Computed values

[TASK] HgYCsSe3 in No. 63, uniaxial strain ε = +0.75% along [010]: computed direct band gap = 2.476 eV; vs measured: unstrained HgYCsSe3 (Cmcm): band gap = 2.54 eV (single crystal, (001) face, single-crystal optical absorption)
[TASK] ZnBeSeTe in P3m1: computed direct band gap = 2.481 eV
[evGW@r²SCAN] Ag2SrSiO3Se in No. 1: computed direct band gap = 2.582 eV
[rev-vdW-DF2] InSiS3 in P-31m, +3% uniaxial strain along [1-100]: computed direct band gap = 1.669 eV
[HSE06] GaInB2As4 in No. 8, external pressure of 2.5 GPa: computed direct band gap = 0.928 eV, median photon energy of the optical transitions = 4.934 eV
[LDA] BiScPb2O6 in No. 225: computed direct band gap = 2.147 eV
[PBEsol+D3(BJ)] β-Si3N4, uniaxial strain ε = -2.4% along [0001]: computed direct band gap = 4.717 eV; vs measured: unstrained Si3N4 (cubic spinel, Fd-3m): band gap = 4.8 eV (powder, soft X-ray absorption and emission spectroscopy)
[r²SCAN] PbSiO4 in F-43m: computed direct band gap = 1.633 eV
[HSE06] MoCa2SrN4 in No. 31, external pressure of 8 GPa: computed direct band gap = 3.828 eV
[evGW0@PBEsol] Zn5MgS4Se2 in No. 156, external pressure of 3 GPa: computed direct band gap = 3.071 eV
[GW (G₀W₀@HSE06)] TiLi2F6 in No. 136, external pressure of 9 GPa: computed direct band gap = 9.592 eV
[r²SCAN] Al3In2NP4 in No. 160, lattice fixed to that of Ga2Al3NP4: computed direct band gap = 0.284 eV
[HSE06] NbTl2CsTe4 in No. 121: computed direct band gap = 2.344 eV
[HSE06] chalcopyrite ZnSiP2 in I-42d, -0.8% biaxial strain in the (001) plane: computed direct band gap = 2.096 eV, m_h* (harmonic average over directions) = 0.340 m₀, total energy per atom referenced to zero strain = 1.127 meV atom⁻¹, direction-averaged in-plane stress σ_ip (positive for tension) = -1.193 GPa; vs measured: unstrained ZnSiP2 (I-42d): smallest direct gap = 3.03 eV (80 K, thermoreflection), hole mass = 0.4 m_e (300 K, Hall effect)
[SOGGA] Sn3Br2I4 in No. 164, external pressure of 2 GPa: computed direct band gap = 1.309 eV
[HSE06] Mg2GeO4 in No. 74: computed direct band gap = 4.979 eV; vs measured: Mg2GeO4 (spinel, Fd-3m): optical gap = 5.1 eV (film, spectroscopic ellipsometry)
[GW (G₀W₀@PBEsol)] TaSrNO2 in No. 46, -4.5% equibiaxial strain in (001): computed direct band gap = 1.795 eV; vs measured: unstrained TaSrNO2 (perovskite, I4/mcm): optical gap = 2.1 eV (powder, 298 K, diffuse reflectance onset)
[GW (G₀W₀@PBEsol)] 2H-AlP, -2.25% equibiaxial strain in (0001): computed direct band gap = 3.680 eV; vs measured: unstrained AlP (zincblende, F-43m): smallest direct gap = 3.62 eV (300 K, excitonic gap, photoluminescence)
[r²SCANh] Sr2NH in Fd-3m: computed direct band gap = 2.524 eV
[HSE06] B3 TiC: computed direct band gap = 1.150 eV
[HSE06] Sc4C3 in No. 220, +1.5% equibiaxial strain in (001): computed direct band gap = 1.063 eV, total energy per atom referenced to zero strain = 4.244 meV atom⁻¹, direction-averaged in-plane stress σ_ip (positive for tension) = 3.246 GPa
[r²SCAN0] AlRbS2 in No. 40: computed direct band gap = 5.250 eV, median photon energy of the optical transitions = 9.273 eV
[r²SCAN] Sc2Ba2O5 in No. 123, external pressure of 6 GPa (remark: doubtful: two programs disagree under PBEsol): computed direct band gap = 1.959 eV
[GGA-PBEsol] SiGe in No. 187, -0.75% equibiaxial strain in (10-10): computed direct band gap = 0.516 eV
[HSE06] CO2 in No. 64, external pressure of 2 GPa: computed direct band gap = 9.402 eV, m_h* (harmonic average over directions) = 2.208 m₀
[PBE0] ScGe3O6H3 in No. 160, external pressure of 1.5 GPa: computed direct band gap = 3.983 eV
[LDA] beta-V2Zn2O7 in No. 12, -4.5% equibiaxial strain in (001): computed direct band gap = 2.324 eV
[HSEsol] ZnGa2SnN4 in Pm: computed direct band gap = 1.436 eV
[PBEsol+D3(BJ)] SbCl3 in No. 40: computed direct band gap = 2.638 eV
[HSE06+D3] TiS3 in No. 11: computed direct band gap = 1.078 eV, m_h* (harmonic average over directions) = 0.639 m₀; vs measured: band gap = 1.3 eV, hole mass = 0.37 m_e (along a, nano-ARPES)
[HSE06] Ag2MgGeSe4 in No. 121: computed direct band gap = 1.176 eV
[HSE06] CuBS2 in No. 4, uniaxial strain ε = -0.75% along [001]: computed direct band gap = 2.195 eV, m_h* (harmonic average over directions) = 1.557 m₀, total energy per atom referenced to zero strain = 0.463 meV atom⁻¹, uniaxial tensile stress (negative in compression) = -0.909 GPa; vs measured: unstrained CuBS2 (I-42d): band gap = 3.61 eV (powder, UV-Vis diffuse reflectance)